First-principles data

Compound, Symmetry, System, Theory, Calculated widest gap in the density of states around E_F [eV], Calculated energy gap between occupied and unoccupied states [eV], measured
Ca5MgS6, "C2/m, no. 12", -, mBJ, 3.527, 3.527, -
β-CuCNS, "P63mc, no. 186", "Ni replacing Cu, 1 in every 8 substituted", r2SCAN+rVV10, 1.456, 0.000, undoped CuCNS (P63mc): band gap = 3.6 eV
Na2YTlBr6, R3, "In substituting for Tl, 1 in 4", optB88-vdW, 3.453, 3.453, -
GeS, -, "In replacing Ge in a sheet, 1 in every 16 substituted", r2SCAN meta-GGA, 1.170, 1.170, -